formula & symmetry & system & functional & remark & result & measured \\
\hline
TiMoC & P3m1, No. 156 & - & SevenNet-0 (machine-learned potential) & - & enthalpy of formation -0.5 eV atom⁻¹ & - \\
ZrNbO4 & P-4m2, No. 115 & neutral antisite zirconium on the niobium sublattice, 24 atoms per supercell & DFT-r2SCAN & - & average displacement of first-nearest-neighbor atoms away from the defect site 0.027 Å; largest host-atom relaxation distance 0.278 Å & - \\
PdNi2 & C2/c, No. 15 & - & DFT-PBEsol & - & a 4.448 Å; lattice constant b 7.667 Å; c lattice constant 4.454 Å; crystal density 10.41 g/cm3; average nearest-neighbor distance ⟨dNN⟩ 2.510 Å; lattice parameter β (conventional cell) 109.9 degrees & - \\
high-temperature clinoenstatite (MgSiO3) & C2/c, No. 15 & (001) facet, film 4.9 angstroms in thickness & DFT (LDA) & - & VBM depth below vacuum 6.1 eV & - \\
1T-PdTe2(10-10) slab & - & film 14.2 angstroms in thickness & DFT-PBE & - & density of states within about 0.2 eV of the Fermi energy 0.384 states/eV per atom & - \\
BAs & I-4m2, No. 119 & neutral vacancy on the boron sublattice, in-plane strain: -0.8% biaxial, plane: (001), cell size: 32 atoms, μ_B at the B-rich limit & DFT-PBE & - & defect formation energy 2.4 eV & - \\
BaSbCl & Cc, No. 9 & - & PET-OMAD-S (machine-learned potential) & without LO-TO splitting & top zone-centre optical mode 141 cm-1 & - \\
ordered LiTa0.5Nb0.5O3 & R3, No. 146 & neutral antisite niobium on the tantalum sublattice, 40-atom supercell, referenced to the pure elements & r2SCAN+rVV10 & doubtful: it includes the strain energy of another functional's geometry & defect formation energy 0.6 eV & - \\
NdRh2Si2(100) slab & I4/mmm, No. 139 & film 8.0 angstroms in thickness & CHGNet 0.3.0 (machine-learned potential) & - & surface energy per unit area 1.0 J/m^2 & - \\
LiAgCl2 & R3m, No. 160 & - & DFT-r2SCAN & - & calculated direct gap Eg,dir 2.766 eV & - \\
PbGeC2 & P3m1, No. 156 & neutral vacancy on the lead sublattice (site 1 of 2), 32-atom supercell, referenced to the pure elements & DFT-r2SCAN & doubtful: it includes the strain energy of another functional's geometry & defect formation energy 4.4 eV & - \\
CoPt2Ni2 & Imm2, No. 44 & - & PET-OMat-S (machine-learned potential) & - & enthalpy of formation 0.0 eV atom⁻¹ & - \\
Nb2WCN2(010) slab & Amm2, No. 38 & film 17.7 angstroms in thickness & PET-OMat-S (machine-learned potential) & - & surface energy per unit area 2.8 J/m^2 & - \\
CsBrF4 & C2/m, No. 12 & substitutional selenium impurity at the bromine site (site 2 of 2), 1 of 4 replaced & LAK & - & net μ_spin per cell 1 μ_B; maximum local spin moment 0.483 μ_B & - \\
InGaNSb(11-20) slab & P3m1, No. 156 & film 7.8 angstroms in thickness & vdW-DF-C09 & - & E_vac − E_CBM 4.3 eV & - \\
Pt2Si(010) slab & Pnma, No. 62 & film 5.5 angstroms in thickness & WC & - & work function 5.0 eV & Pt2Si (I4/mmm): work function 5.6 eV (approximate mid-value of reported values) \\
fcc Al(111) slab & - & film 11.7 angstroms in thickness & DFT-r2SCAN & - & work function 4.2 eV & work function 4.25 eV (fcc, (111) face) \\
ScSbSe2Te & R3m & - & DFT (LDA) & - & mean atomic volume 26 Å³ per atom & - \\
PbSO3(010) slab & P2_1/m, No. 11 & film 5.3 angstroms in thickness & MACE-MPA-0 (machine-learned potential) & - & surface energy per unit area 0.2 J/m^2 & - \\
TaTiSe4 & P-6m2, No. 187 & neutral antisite titanium on the tantalum sublattice, 24-atom supercell, referenced to the pure elements & optB88-vdW & doubtful: it includes the strain energy of another functional's geometry & defect formation energy -0.6 eV & - \\
ordered Sn0.25Si0.75C & P-43m, No. 215 & - & MACE-MPA-0 (machine-learned potential) & - & polycrystalline longitudinal sound velocity 8.637 km/s; isotropic aggregate VS 5.121 km/s; Debye characteristic temperature from elastic data 742.4 K & - \\
ZnSiN2(11-20) slab & P3m1, No. 156 & film 7.7 angstroms in thickness & DFT (LDA) & doubtful: it includes the strain energy of another functional's geometry & surface energy per unit area 1.4 J/m^2 & - \\
alpha-GaN & - & - & DFT-r2SCAN & - & calculated direct gap Eg,dir 2.273 eV & band gap 3.51 eV (wurtzite, 2 K) \\
MgTiO3 & - & As substituting for O in a sheet, 1 in 18 & DFT-PBEsol & - & calculated maximum bandgap in the neighbourhood of the Fermi energy 0.843 eV; calculated gap between the highest occupied and lowest unoccupied levels 0.843 eV & - \\